DFT results

1. La4YLiS8 [I-4, no. 82]: DFT (r2SCAN) ρ 4.660 g/cm3, mean NN distance 2.829 Å, lattice parameter a 8.609 Å, c 8.730 Å, mean La–neighbor distance (8 nearest neighbors) 3.008 Å, mean Y–neighbor distance (8 nearest neighbors) 2.929 Å
2. InGaAsBi [I212121, no. 24]: DFT (r2SCAN) ρ 6.473 g/cm3, mean NN distance 2.611 Å, lattice parameter a 6.213 Å, unit-cell edge length b 6.216 Å, c 12.45 Å, mean distance between the bismuth site and the 4 closest atoms 2.785 Å
3. ordered ZnSe0.5Te0.5 [P3m1, no. 156]: DFT (r2SCAN) ρ 5.463 g/cm3, mean NN distance 2.523 Å, lattice parameter a 4.163 Å, c 20.50 Å, mean distance between the zinc site and the 4 closest atoms 2.555 Å
4. ordered Rb0.5Na0.5InBr2 [P2/m, no. 10]: DFT (r2SCAN) ρ 3.837 g/cm3, mean NN distance 3.208 Å, lattice parameter a 8.026 Å, unit-cell edge length b 4.615 Å, c 8.129 Å, angle between the a and c axes of the conventional cell 109.0 degrees
5. Hf2MoAu [P4/mmm, no. 123]: DFT (r2SCAN) ρ 14.41 g/cm3, mean NN distance 2.873 Å, lattice parameter a 3.388 Å, c 6.524 Å, mean distance between the hafnium site and the 14 closest atoms 3.090 Å
6. Zr3Pd4BiAs3 [I222, no. 23]: DFT (r2SCAN) ρ 8.007 g/cm3, mean NN distance 2.622 Å, lattice parameter a 5.985 Å, unit-cell edge length b 6.302 Å, c 12.46 Å, mean As–neighbor distance (4 nearest neighbors) 2.644 Å
7. BaMgAsF [P4/nmm]: DFT (r2SCAN) ρ 4.569 g/cm3, mean NN distance 2.666 Å, lattice parameter a 4.398 Å, c 9.604 Å, mean distance between the arsenic site and the 4 closest atoms 2.682 Å; vs measured: a = 4.386, c = 9.592 Å (LaOAgS-type (1111) tetragonal, 293 K, powder XRD)
8. AuF (gold monofluoride) [I4/mmm, no. 139]: r2SCAN+rVV10 ρ 11.63 g/cm3, lattice parameter a 3.432 Å
9. CaZrSb [P4/nmm, no. 129]: DFT (r2SCAN) ρ 5.233 g/cm3, mean NN distance 3.108 Å, lattice parameter a 4.394 Å, c 8.319 Å, mean distance between the zirconium site and the 8 closest atoms 3.088 Å
10. ordered Cd0.25Hg0.75O [Pm-3m, no. 221]: DFT (r2SCAN) ρ 11.52 g/cm3, mean NN distance 2.411 Å, lattice parameter a 4.823 Å, mean Cd–neighbor distance (6 nearest neighbors) 2.411 Å, mean Hg–neighbor distance (6 nearest neighbors) 2.411 Å
11. ordered CoNiGe0.5Si0.5 [P4mm, no. 99]: DFT (r2SCAN) ρ 8.043 g/cm3, mean NN distance 2.266 Å, lattice parameter a 3.420 Å, c 5.929 Å, mean distance between the cobalt site and the 13 closest atoms 2.683 Å
12. HfAu2Cu [P4/mmm, no. 123]: DFT (r2SCAN) ρ 15.71 g/cm3, mean NN distance 2.748 Å, lattice parameter a 3.180 Å, c 6.649 Å, mean distance between the hafnium site and the 12 closest atoms 2.995 Å
13. Hf2ZrPb3 [Cmmm, no. 65]: DFT (r2SCAN) ρ 12.51 g/cm3, mean NN distance 2.998 Å, lattice parameter a 4.209 Å, unit-cell edge length b 15.81 Å, c 4.268 Å, mean distance between the lead site and the 12 closest atoms 3.254 Å
14. Rb2AgCl7 [I4/mmm, no. 139]: DFT (r2SCAN) ρ 2.925 g/cm3, mean NN distance 2.599 Å, lattice parameter a 7.589 Å, c 10.39 Å, mean Rb–neighbor distance (12 nearest neighbors) 3.770 Å
15. Al3AsSb2 [P-4m2, no. 115]: DFT (r2SCAN) ρ 4.070 g/cm3, mean NN distance 2.583 Å, lattice parameter a 4.253 Å, c 18.01 Å, mean distance between the aluminum site and the 4 closest atoms 2.605 Å
16. Ag6TeSe6 [R-3m]: DFT (r2SCAN) ρ 6.649 g/cm3, mean NN distance 2.570 Å, lattice parameter a 12.10 Å, c 7.376 Å, mean distance between the selenium site and the 3 closest atoms 2.639 Å
17. Nb4Co [I4/m, no. 87]: DFT (r2SCAN) ρ 8.672 g/cm3, mean NN distance 2.745 Å, lattice parameter a 7.089 Å, c 3.281 Å, mean distance between the cobalt site and the 8 closest atoms 2.745 Å
18. ZrWSi [Pnma, no. 62]: DFT (r2SCAN) ρ 9.966 g/cm3, mean NN distance 2.601 Å, lattice parameter a 6.960 Å, unit-cell edge length b 3.539 Å, c 8.202 Å, mean distance between the zirconium site and the 9 closest atoms 2.907 Å
19. PdNb2Te6 [C2/m]: r2SCAN+rVV10 ρ 7.151 g/cm3, mean NN distance 2.718 Å, lattice parameter a 13.74 Å, unit-cell edge length b 3.574 Å, c 11.25 Å, angle between the a and c axes of the conventional cell 117.3 degrees
20. TiNb2WN4 [P3m1]: DFT (r2SCAN) ρ 9.460 g/cm3, mean NN distance 2.171 Å, lattice parameter a 2.909 Å, c 11.34 Å, mean distance between the niobium site and the 6 closest atoms 2.220 Å
21. K2HfCl2Br4 [C2/m, no. 12]: DFT (r2SCAN) ρ 3.774 g/cm3, mean NN distance 2.686 Å, lattice parameter a 12.56 Å, unit-cell edge length b 7.483 Å, c 7.577 Å, angle between the a and c axes of the conventional cell 126.9 degrees
22. Ta2SiB [P63/mmc, no. 194]: DFT (r2SCAN) ρ 11.66 g/cm3, mean NN distance 2.355 Å, lattice parameter a 3.264 Å, c 12.38 Å, mean distance between the silicon site and the 12 closest atoms 2.950 Å
23. YNaSe2 [P-3m1, no. 164]: DFT (PBEsol) ρ 4.411 g/cm3, mean NN distance 2.897 Å, lattice parameter a 4.042 Å, c 7.180 Å, mean distance between the sodium site and the 6 closest atoms 3.046 Å
24. Rb2PbGeBr6 [R-3, no. 148], at 3 GPa: DFT (r2SCAN) ρ 4.763 g/cm3, mean NN distance 2.852 Å, mean distance between the rubidium site and the 6 closest atoms 3.511 Å
25. ordered Mg0.5Hg0.5S [I-42d, no. 122]: DFT (r2SCAN) ρ 4.951 g/cm3, mean NN distance 2.477 Å, lattice parameter a 5.772 Å, c 11.64 Å, mean distance between the magnesium site and the 4 closest atoms 2.447 Å
26. ordered InSb0.5As0.5 [P-4m2, no. 115]: DFT (r2SCAN) ρ 5.565 g/cm3, mean NN distance 2.715 Å, lattice parameter a 4.483 Å, c 6.331 Å, mean distance between the arsenic site and the 4 closest atoms 2.684 Å
27. ZrTe4 [P4/mcc, no. 124]: DFT (r2SCAN) ρ 6.133 g/cm3, mean NN distance 2.918 Å, lattice parameter a 6.639 Å, c 7.391 Å, mean distance between the zirconium site and the 8 closest atoms 3.007 Å
28. ordered ScTa0.5Nb0.5Ge [P-4m2, no. 115]: DFT (r2SCAN) ρ 7.432 g/cm3, mean NN distance 2.797 Å, lattice parameter a 3.922 Å, c 7.394 Å, mean distance between the tantalum site and the 8 closest atoms 2.775 Å
29. NbCo2Pt [Fm-3m, no. 225]: DFT (r2SCAN) ρ 12.11 g/cm3, mean NN distance 2.625 Å, lattice parameter a 6.061 Å, mean distance between the platinum site and the 8 closest atoms 2.625 Å
30. LiAuO2 [C2/m]: hybrid DFT (HSE06) ρ 8.620 g/cm3, mean NN distance 2.017 Å, lattice parameter a 6.005 Å, unit-cell edge length b 2.975 Å, c 5.797 Å, angle between the a and c axes of the conventional cell 118.7 degrees
31. W2Mo2Al3Pt [Cmm2]: DFT (PBEsol) ρ 11.52 g/cm3, mean NN distance 2.631 Å, lattice parameter a 5.379 Å, unit-cell edge length b 9.063 Å, c 4.940 Å, mean distance between the aluminum site and the 12 closest atoms 2.774 Å
32. MoGaN2 [P3m1, no. 156]: DFT (r2SCAN) ρ 6.926 g/cm3, mean NN distance 1.942 Å, lattice parameter a 3.030 Å, c 5.838 Å, mean distance between the gallium site and the 4 closest atoms 1.909 Å